Calculations on N on C's site next to a vacancy of Si in 4H-SiC (space group P63mc) (in its lowest form at each charge) with HSE06 hybrid DFT (remark: not checked against measurements) yield a defect relaxation volume in charge state -1 at E_F = E_VBM of 0.2 Å³, a relaxation volume of the defect with charge -1, electron chemical potential at the CBM of -0.2 Å³, a strain derivative of the defect formation energy, dE_f/dε, for biaxial tension in the (001) plane, q = -1, E_F at the VBM of -7 meV/%, a dE_f/dε for uniaxial stress ∥ [100] (ε > 0 in tension, q = -1, E_F = E_VBM, min. over orientations) of -27 meV/% and a max ∂E_form/∂ε for [100] uniaxial stress, tension positive, maximum taken over orientations, charge state q = -1, ε_F = VBM of 45 meV/%.
With HISS, we obtain for cobalt substituting for silicon (CoSi) in zinc-blende SiGe (ordered alloy, total magnetic moment 2 μB for q = -1 and 3 μB for q = -2) (remark: the carrier changes its orbital on the way; such barriers missed their lab check, and real ones can be far lower) a classical activation energy for electron capture at charge -1, from the CC diagram of 0.50 eV, a Marcus barrier for conduction-band electron capture by the -1 charge state of 0.58 eV and a Marcus barrier for hole capture in charge state -2 of 0.72 eV.
Calculations on gaseous GeMe3(iPr) (name: isopropyltrimethylgermane) with ωB97M-V without VV10//ωB97X-D3(BJ) (remark: not checked against measurements) yield a mean electronic polarisability at zero frequency of 15.9 Å³.
With r²SCAN+rVV10, we obtain for initially bare α-Al2O3(0001), after replacing 5.1 O per nm² by 2 Cl each (1.37 nm² cell) (remark: a rebuilt layer, which a real surface needn't reach; from a provisional projection) an initial mean ICOHP of intact Al–O backbonds, surface Al later bonded to 1 added Cl of -5.25 eV and a mean ICOHP of the intact Al–O back bonds after modification, for surface Al bonded to 1 added Cl of -5.13 eV.
Calculations on gaseous AlCl2(AsH3)⁻ (singlet, in loosely held pieces, anion of: (arsine)dichloroaluminium) with ωB97X-D3(BJ) yield a stockholder (Hirshfeld) charge on Al of -0.13 e, a minimum Hirshfeld charge on a single Cl atom of -0.41 e and a most positive Cl net atomic charge by Hirshfeld partitioning of -0.39 e.
With scalar-relativistic r²SCAN, we obtain for an isolated system of one neutral iodine atom and one neutral mercury atom (mercury projectile, iodine target at rest, energies in the laboratory system, classical scattering by the repulsive branch of the lowest state identified) (remark: not checked against measurements) a nuclear stopping cross-section ε_n at an incident energy of 258 eV of 731 eV Å², a nuclear stopping cross-section ε_n at an incident energy of 774 eV of 1450 eV Å², a nuclear stopping cross-section ε_n at an incident energy of 2581 eV of 2830 eV Å² and a nuclear stopping cross-section ε_n at an incident energy of 7742 eV of 4740 eV Å².
Calculations on a C atom (bonded to 3 H and C) of intact adsorbed acetylacetone (enol) on bare (110) face of RuAl (at a coverage of 1.00/nm²) with RPBE ΔSCF on r²SCAN+rVV10 geometries (remark: not checked against measurements) yield a core-level C 1s binding-energy shift (relative to C bonded to 3 H and C in gaseous Hacac, 1.49 Å from its heavy neighbour, after adding the adsorbate-free surface's work function) of -1.70 eV.
Calculations on an unsupported 8-cation-layer (011) slab cleaved from ferroelectric o-Hf0.5Zr0.5O2 (Pca21) (adsorbed OH⁻/H⁺ pairs at 2 per 37 Å² (anion on the positive face, cation on the negative), alternately stacked Hf and Zr planes, polar direction parallel to c) with HSE06 on r²SCAN+rVV10 geometries (remark: not checked against measurements; includes the effect of the field from its faces' net charge; rough, as the bare film leaves this phase) yield a ΔE per surface charge pair added by H2O uptake, vs. the bare slab (negative if favorable) of -0.416 eV.
Calculations on an O atom (neighbours Zn at 1.95 Å (which has 4 O), Zn at 1.97 Å (3 O), Zn at 2.00 Å (4 O), In at 2.30 Å (5 O); 1.88 Å from the defect) at an O vacancy (charge +2; the missing O was bonded to 1 In and 3 Zn; nearest metals In at 2.0 Å, Zn at 2.4 Å, Zn at 2.4 Å, Zn at 2.5 Å and Zn at 3.1 Å) in amorphous multicomponent oxide with In, Ga and Zn cations in a mole ratio of 1:1:4 (1 eV broadening applied, energy calibrant: measured ZnO peak) with r²SCAN with a full core hole (remark: not checked against measurements; a learned potential made the glass) yield a maximum cross-section σ_max of the 1st of 4 O K-edge absorption peaks of 1.13 Mb, a σ_peak (O K-edge, 2nd of 4 peaks) of 0.77 Mb, an O K-edge XANES peak cross-section (peak 3 of 4) of 0.53 Mb and a cross section at the 4th of 4 maxima in the O K-edge XANES of 0.52 Mb.
With optB88-vdW//r²SCAN+rVV10, we obtain for the reaction O-H* + TiCl4 → O-TiCl3* + HCl on amorphous HfO2 film surface with an areal OH density of 6.7/nm² (supercell area of 1.19 nm²) (remark: r2SCAN+rVV10 missed its lab check on barriers; includes a surface proton's move; one patch of a glass that a learned potential made; the adsorbed molecule has a nearly broken bond) an E_a from the adsorbed state of 0.78 eV.
With HSE06 hybrid DFT, we obtain for V_O near the GeO2/Ge(001) interface (d = 3.5 Å from interface 2 into a-GeO2, local coordination 2 × Ge) (remark: one site in one model; this method missed its lab check) an isotropic Ge-73 hyperfine coupling constant of the atom with the largest spin density, charge state -1 of -631.2 MHz.
With HSE06 hybrid DFT, we obtain for a missing silicon atom (VSi) in quartz (silica) (space group P3221, No. 154) (net spin moment: 1 μB for charge -1, 0 μB for charge -2, metastable defect configuration for charge -2) (remark: one charge is never the lowest (negative U)) a mass-weighted atomic displacement between the relaxed -1 and -2 charge states of 4.78 amu^½ Å and a maximum ionic displacement between the -1 and -2 charge states of 0.60 Å.
With scalar-relativistic r²SCAN, we obtain for an isolated system of one neutral nitrogen atom and one neutral zirconium atom (lowest state found, classical two-body scattering using the repulsive portion of V(R), COM collision energy) (remark: not checked against measurements) a MTCS at 100 eV of 2.50 Å², a MTCS at 300 eV of 1.53 Å², a MTCS at 1000 eV of 0.729 Å² and a MTCS at 3000 eV of 0.322 Å².
With ωB97X-D3(BJ), we obtain for gaseous Pd(OH)⁺ (triplet, cation of: hydroxopalladium) a stockholder (Hirshfeld) charge on Pd of 0.93 e, a net Hirshfeld charge of the hydroxide ligand of 0.08 e, a Hirshfeld spin population on the Pd atom of 1.22 and a Hirshfeld N_α − N_β for the hydroxo ligand of 0.78.
With rev-vdW-DF2//r²SCAN+rVV10, we obtain for an inhibitor layer of octylphosphonic acid (bound by OctPO3H2 → PC8H18O3* + ½ H2) on bare W(110) surface (supercell area of 1.48 nm²) (remark: r2SCAN+rVV10 missed its lab check on layers' densities and losses; its electronic state is in doubt) a saturation coverage, until sites run out or further molecules gain over 2.0 eV less than the first of 5.4 molecules per nm².
With r2SCAN meta-GGA, we obtain for the (100) surface of Mo (space group Im-3m) (15.8 Å slab, relaxed in the 1×1 cell, cut between atomic planes 1.58 Å apart, for the outermost Mo atom) (remark: r2SCAN probably overstates the clean faces' magnetism) an outward displacement from the ideal bulk position of -0.17 Å, an in-plane displacement from the bulk position of 0.00 Å, a Bader effective charge Q of -0.14 e and a d_min(Mo-Mo) of 2.61 Å.
With HSE06 hybrid DFT, we obtain for K adsorbed on a freestanding phosphorene monolayer (remark: depends on the cell's size; not checked against measurements) a binding energy of the free neutral atom to the sheet (positive if bound) of 1.52 eV.
Calculations on gaseous CuCl(OH) (name: chloro(hydroxo)copper) with PBE0-D3(BJ)//ωB97X-D3(BJ) (remark: not checked against measurements; the double hybrid and the other functionals disagree) yield a vertical first electron affinity of 3.04 eV, an EA_adiab of 3.12 eV and a vertical detachment energy of the anion of 3.31 eV.
Calculations on the gas-phase dissociative ionization e⁻ + WCp → W⁺ + Cp + 2 e⁻ with ωB97M-V//ωB97X-D3(BJ) (remark: not checked against measurements; a ground state's spin is unsure; a structure keeps a stray imaginary mode) yield a 0 K thermochemical limit for the reaction of 10.95 eV.
Calculations on the elementary step RuF* → Ru* + F* on Ru(0001) in the presence of 11.8 preadsorbed O* per nm² (A = 1.02 nm²) with r²SCAN+rVV10//rev-vdW-DF2 (remark: this method puts whole depositions too far uphill; the products may have a lower form, or attract) yield an energy change of the surface reaction, each species adsorbed on its own of 1.03 eV.
Calculations on a Br atom (bonded to 3 Rh of the surface) of reacted HBr (split into Br (on Rh) and H (on Rh)) on pristine Rh(111) (at a coverage of 1.01/nm²) with r²SCAN ΔSCF on r²SCAN+rVV10 geometries (remark: not checked against measurements; other products may be lower) yield a Br 3d5/2 binding energy shift relative to Br bonded to H in gas-phase HBr (work function of the adsorbate-free surface added) of -3.14 eV, an initial-state contribution to the Br 3d5/2 core-level shift relative to Br bonded to H in gas-phase HBr, with the work function of the adsorbate-free surface added of 1.09 eV and a final-state contribution to the Br 3d5/2 core-level shift relative to Br bonded to H in gas-phase HBr, with the work function of the adsorbate-free surface added of -4.23 eV.
With r2SCAN meta-GGA, we obtain for P at the coincidence interface of Mo(001) with TiN(001) (substituting on the most compressed Mo site, one solute atom per 0.79 nm², matched at 8:9 surface cells, rotated by 45°, TiN strained by -0.7% and -0.7%) (remark: not checked against measurements; an idealized interface, with no sites tried inside the TiN) a dopant or impurity segregation energy, bulk Mo substitutional site as zero (negative if trapped) of -1.12 eV.
With r²SCAN+rVV10//rev-vdW-DF2, we obtain for the (110) facet of nickel monoaluminide (NiAl) (space group Pm-3m, No. 221) (remark: not checked against measurements) a workfunction of 4.88 eV. Experimentally, the (110) surface of NiAl (Pm-3m) has a work function of 4.8 eV (single crystal, (110) face).
Calculations on gaseous Mo(C2H4)(CO)2⁻ (doublet, anion of: dicarbonyl(ethylene)molybdenum) with PBE0-D3(BJ)//ωB97X-D3(BJ) yield a ΔE_elec (quartet − doublet) of 0.27 eV.